{"formula": "TaLaBa₂O₆", "sg": "R-3, no. 148", "xc": "vdW-DF2", "volume per atom [Å³/atom]": 17.3}
{"formula": "GaIrTiZn", "sg": "F-43m, no. 216", "xc": "SCAN", "volume per atom [Å³/atom]": 14.0}
{"formula": "PbHgS₂", "sg": "P-4m2, no. 115", "case": "under 1.5 GPa pressure", "xc": "LDA", "volume per atom [Å³/atom]": 28.0}
{"formula": "InGa2Al3Sb6", "sg": "P3m1", "case": "at 3 GPa", "xc": "r²SCAN", "volume per atom [Å³/atom]": 28.7}
{"formula": "Hg₄ZnSe₂Te₃", "sg": "I-4m2, no. 119", "xc": "HISS", "volume per atom [Å³/atom]": 31.0}
{"formula": "germanium", "experiment": "volume = 22.64 Å³/atom (298 K, diffraction)", "xc": "LDA", "volume per atom [Å³/atom]": 21.9}
{"formula": "AuK₂Br₂Cl₂", "sg": "Cmmm, no. 65", "case": "(001) in-plane biaxial strain of -1%", "xc": "optB86b-vdW", "volume per atom [Å³/atom]": 30.0}
{"formula": "MgCd4SeTe4", "sg": "Imm2", "xc": "PET-OMat-S (machine-learned potential)", "volume per atom [Å³/atom]": 34.6}
{"formula": "Sc3InO", "sg": "Pm-3m", "xc": "PET-OMAD-S (machine-learned potential)", "volume per atom [Å³/atom]": 16.9}
{"formula": "CuPtHfSi₂", "sg": "I-4m2, no. 119", "xc": "HSE06", "volume per atom [Å³/atom]": 15.0}
{"formula": "WHf", "sg": "Fd-3m, no. 227", "xc": "r2SCAN+SOC", "volume per atom [Å³/atom]": 18.1}
{"formula": "Pt₄RuIrSc₆", "sg": "C2/m, no. 12", "xc": "HISS", "volume per atom [Å³/atom]": 17.1}
{"formula": "Ca₂Au₂PBi", "sg": "P3m1, no. 156", "case": "under 4 GPa pressure", "xc": "PBEsol", "volume per atom [Å³/atom]": 21.3}
{"formula": "SiGe", "sg": "Pmma", "case": "at 3 GPa", "xc": "Tersoff (force field)", "volume per atom [Å³/atom]": 20.6}
{"formula": "MnPd2Pb", "sg": "Fm-3m", "xc": "MACE-MPA-0 (machine-learned potential)", "volume per atom [Å³/atom]": 17.6}
{"formula": "Hg8SeTe7", "sg": "P-42m", "xc": "r²SCAN", "volume per atom [Å³/atom]": 34.7}
{"formula": "lanthanum diselenide", "sg": "Immm, no. 71", "case": "(010) in-plane biaxial strain of +2.25%", "xc": "MACE-MPA-0 (machine-learned potential)", "volume per atom [Å³/atom]": 30.6}
{"formula": "indium niobate", "sg": "Pnc2, no. 30", "case": "(001) in-plane biaxial strain of -2.4%", "experiment": "unstrained InNbO4 (P2/c): volume = 11.96 Å³/atom (diffraction)", "xc": "r2SCAN+D3(BJ)", "volume per atom [Å³/atom]": 11.8}
{"formula": "LaPdMnGe2", "sg": "I-4m2", "case": "at 10 GPa", "xc": "r²SCAN", "volume per atom [Å³/atom]": 18.0}
{"formula": "WV₂C₂", "sg": "R3m, no. 160", "xc": "PET-OMat-S (machine-learned potential)", "volume per atom [Å³/atom]": 10.7}
{"formula": "RhLi₂Sb", "sg": "F-43m, no. 216", "xc": "WC", "volume per atom [Å³/atom]": 15.1}
{"formula": "Al₄AgMg", "sg": "C2/m, no. 12", "case": "(001) in-plane biaxial strain of +1.6%", "xc": "mBEEF", "volume per atom [Å³/atom]": 17.0}
{"formula": "TiGeO₄", "sg": "I-4m2, no. 119", "case": "(001) in-plane biaxial strain of -1%", "xc": "PBEsol", "volume per atom [Å³/atom]": 11.0}
{"formula": "Sr3Ca3GeO8", "sg": "C2/m", "case": "+1.5% biaxial strain in the (001) plane", "xc": "PBEsol", "volume per atom [Å³/atom]": 15.5}
{"formula": "PtS", "sg": "P42/mmc", "experiment": "volume = 18.36 Å³/atom (diffraction)", "xc": "PET-OMat-S (machine-learned potential)", "volume per atom [Å³/atom]": 19.0}
{"formula": "SnPtPd₂", "sg": "P4/mmm, no. 123", "case": "(001) in-plane biaxial strain of -1.5%", "xc": "PBEsol", "volume per atom [Å³/atom]": 15.6}
{"formula": "CuSnBi", "sg": "P63mc", "case": "at 1 GPa", "xc": "LAK", "volume per atom [Å³/atom]": 27.7}
{"formula": "scheelite-type calcium molybdate", "sg": "I4₁/a, no. 88", "case": "(001) in-plane biaxial strain of +2%", "experiment": "unstrained CaMoO4 (I41/a): volume = 12.98 Å³/atom (diffraction)", "xc": "LDA", "volume per atom [Å³/atom]": 12.6}
{"formula": "spinel nickel germanate", "case": "under 16 GPa pressure", "xc": "HSE12s", "volume per atom [Å³/atom]": 9.2}
{"formula": "SnCu₄Co", "sg": "F-43m, no. 216", "xc": "PET-OMat-S (machine-learned potential)", "remark": "not the ground state", "volume per atom [Å³/atom]": 13.5}
{"formula": "Ga₃Ti₂N₅", "sg": "Imm2, no. 44", "xc": "PBEsol", "volume per atom [Å³/atom]": 11.6}
{"formula": "barium indate", "sg": "I-42m, no. 121", "experiment": "Ba2In2O5 (Ima2): volume = 16.97 Å³/atom (diffraction)", "xc": "PBEsol+D3", "volume per atom [Å³/atom]": 17.3}